Simulation summary

Q: What does PBEsol ΔSCF, scaled to measurement give for Sr3AlO4F [I4/mcm, No. 140]?
A: The estimated energy of the first Ce³⁺ 4f–5d absorption band is 3.27 eV.

Task: estimate the PBEsol ΔSCF estimate, scaled to measurement result for SrAlH4I [P-1].
Answer: estimated energy of the first Ce³⁺ 4f–5d absorption band 2.93 eV